Computed values

## Nb2VRu5B2 (P4/mbm)
r²SCAN results
mass density: 9.96 g/cm³
atomization energy per atom: 6.69 eV per atom
density of states at the Fermi level: 0.225 per eV per atom

## Ga$_{3}$O$_{3}$(PO$_{4}$) (R3m)
r2SCAN+rVV10 results
rigidity modulus: 68 GPa
E: 181 GPa

## Y$_{2}$Sc$_{2}$Tl$_{2}$O (I4/mmm)
Boltzmann equation in the hybrid HSE06 results
wave-like tunneling fraction of κ$_{L}$ at 300 K from the Boltzmann transport equation with HSE06: 1.40 %
mean ratio of phonon linewidth to phonon frequency at 300 K from the Boltzmann equation with HSE06 force constants: 1.35 %

## SrGa2As2 (P2/m)
r2SCAN+rVV10 results
volume: 24 A^3/atom

## MnCoB3 (Cmcm)
r²SCAN results
second-highest principal plasma energy divided by the highest: 0.98
solar absorptivity of a planar surface: 45 %
light transmittance τ$_{v}$ of a layer of thickness 10 nm under daylight illumination: 21 %
−ε$_{1}$/ε$_{2}$ at 633 nm: 0.00
reflectance R at λ = 633 nm: 56 %
reflectance difference between polarizations at 633 nm: 0 points

## TiGeO4 (Cmmm)
r2SCAN+rVV10 results
magnetic moment per atom: 0.0 μ_B/atom

## MgCdTe$_{2}$ (P$\bar{4}$m2)
AMSET without the carriers' screening of phonons (r2SCAN's bands fitted to HSE06's, with spin-orbit coupling) results
polar optical phonon (POP) fraction of intrinsic electron scattering at 600 K: 97 %
n-type power factor anisotropy at 600 K (AMSET, best-axis peak over worst-axis value at the same doping): 1.1
AMSET-calculated best-axis power factor (PF) at 600 K, maximized over electron concentration: 3.9 μW/(cm K²)
electron conductivity σ$_{n}$ at 600 K (10¹⁹ electrons/cm³, AMSET): 133 S/cm
electron mobility at n = 10¹⁹ cm⁻³ and 600 K (AMSET): 83 cm²/Vs

## LaSnO(1 0 0) (P4/nmm)
r2SCAN+rVV10 results
E$_{vac}$ − E$_{F}$: 2.7 eV

## TaNbW (Fmm2)
r²SCAN results
mass density: 14.75 g/cm³
formation energy with respect to competing phases: 45 meV/atom
atomization energy per atom: 7.45 eV per atom
density of states at the Fermi level: 0.93 per eV per atom

## BaAgSeF (P4/nmm)
HSE06+D3 results
magnetic moment per atom: 0.0 μ_B/atom

## ZrTi3N4 (Cmmm)
isotropic Eliashberg theory in r2SCAN results
isotropic Eliashberg T$_{c}$: 13.1 K

## V$_{3}$Re(1 1 1) (Fm$\bar{3}$m)
r²SCAN results
E$_{vac}$ − E$_{F}$: 3.9 eV

## YFe$_{4}$Al (F$\bar{4}$3m)
r²SCAN results
magnetic moment per atom: 1.6 μ_B/atom

## BaAuIn$_{2}$Sn (I4mm)
Meep, on r2SCAN+rVV10 results
wire-grid polarizer extinction ratio at 193 nm: 6.6 dB
transmittance of the wire-grid polariser at a wavelength of 193 nm: 23 %

## Li2In5 (P4/mbm), (100) surface
r²SCAN results
specific surface energy: 0.5 J m⁻²

## GaSi$_{2}$Sb (I$\bar{4}$2d), temperature: 300, mass of: Si, mass: 72.6
Boltzmann equation in r2SCAN+rVV10, with Si's mass set to 72.6 results
relative coherence contribution to the lattice thermal conductivity at 300 K (BTE, r2SCAN, one element's mass changed): 0.74 %
Γ$_{4ph}$/Γ$_{total}$ of heat-carrying phonons at 300 K (r2SCAN, BTE, mass of one element changed): 8.1 %
Λ$_{50}$ at 300 K (phonon BTE, r2SCAN, mass of one element changed): 247.3 nm
κ$_{ph}$,a (300 K, r2SCAN BTE, modified mass for one atomic species): 29.89 W/m·K
κ$_{l}$,b (300 K, BTE, r2SCAN, mass substitution on one element): 29.89 W/m·K
c-axis lattice thermal conductivity at 300 K from the Boltzmann transport equation in r2SCAN with the atomic mass of one element altered: 28.07 W/m·K

## Ni$_{6}$ZnSb(0001) (P$\bar{6}$m2)
r²SCAN results
specific surface energy: 1.7 J m⁻²

## BaZrN2 (P4/nmm)
r²SCAN results
volume: 18 A^3/atom

## stannite Cu$_{2}$CdSiTe$_{4}$ (I$\bar{4}$2m)
HSEsol results
volume: 27 A^3/atom

## FeAs4 (C2/m)
r²SCAN results
magnetic moment per atom: 0.0 μ_B/atom

## Sc$_{6}$ReO$_{12}$ (R$\bar{3}$)
r²SCAN results
volume: 11 A^3/atom

## SrErAl$_{3}$SiO$_{3}$N$_{4}$(21$\bar{3}$0) (P6$_{3}$mc)
r²SCAN results
specific surface energy: 2.0 J m⁻²

## Ba$_{2}$HfO$_{4}$ (I4/mmm)
r2SCAN0, of the electrons alone, at long wavelengths results
linear birefringence: 0.020
n: 1.926

## CuMgVO4 (Cmcm)
r2SCAN0 results
theoretical band gap: 3.7 eV

## perovskite YTiO$_{3}$
r²SCAN results
maximum local moment m$_{max}$: 0.65 Bohr magnetons
magnetization: 0.20 T
energy change from FM to the most stable non-FM ordering: 10 meV per magnetic atom
experiment: ordered moment = 0.77 μB (powder, for Ti, low temperature, neutron diffraction), saturation moment per atom = 0.16 μB (orthorhombic GdFeO3-type perovskite, single crystal, magnetometry)

## baddeleyite-type HfO$_{2}$
Boltzmann equation in r2SCAN results
ratio of coherence conductivity κ$_{c}$ to total lattice thermal conductivity κ$_{L}$ at 300 K (BTE with the r2SCAN functional): 2.87 %
highest-to-lowest directional ratio of lattice thermal conductivity κ$_{l}$ at 300 K obtained by solving the BTE with r2SCAN force constants: 1.35
worst-direction phonon thermal conductivity k$_{ph}$ at 300 K (Boltzmann transport, r2SCAN): 10.30 W/m·K
⟨Γ/ω⟩ (phonon BTE, r2SCAN, 300 K): 1.39 %
Tr(κ$_{L}$)/3 (r2SCAN, T = 300 K): 12.3 W/m·K
experiment: thermal conductivity = 1.14 W/(m K) (monoclinic)

## Hf$_{5}$CuPb$_{3}$ (P6$_{3}$/mcm)
r2SCAN, from the optical spectrum results
free-carrier plasma energy: 2.92 eV

## Ca$_{2}$UO$_{5}$ (P2$_{1}$/c)
HSEsol results
volume: 14 A^3/atom

## Gd$_{5}$Ni$_{2}$Sb (I4/mcm)
r2SCAN+rVV10 results
mass density: 8.58 g/cm³
formation energy with respect to competing phases: 17 meV/atom
atomization energy per atom: 4.78 eV per atom
density of states at the Fermi level: 0.96 per eV per atom

## MgUF$_{6}$ (Fm$\bar{3}$m)
r²SCAN results
E$_{form}$: -3.9 eV per atom

## Zr4CuP (P4/mcc)
GGA-PBEsol results
volume: 18 A^3/atom

## MgInGaTe$_{4}$ (I$\bar{4}$), temperature: 300, mass of: Mg, mass: 114.8
Boltzmann equation in r2SCAN, with Mg's mass set to 114.8 results
Tr(κ$_{ph}$)/3 at T = 300 K from the phonon Boltzmann equation at the r2SCAN level, with one atomic species assigned a different mass: 3.85 W/m·K
largest principal value of the r2SCAN BTE lattice thermal conductivity tensor at 300 K with the mass of one element artificially altered: 4.45 W/m·K
smallest principal component of the lattice thermal conductivity tensor at 300 K from the Boltzmann transport equation with r²SCAN and a modified mass for one element: 2.64 W/m·K
ratio of κ$_{ph}$ along the most conductive direction to that along the least conductive at 300 K with one element assigned a different mass (Boltzmann transport, r²SCAN meta-GGA): 1.69
r2SCAN BTE isotope-pure κ$_{ph}$ at T = 300 K, averaged over directions, with one element assigned a different mass: 3.92 W/m·K
mean phonon Γ/ω at 300 K (r2SCAN BTE, atomic mass of one species altered): 1.00 %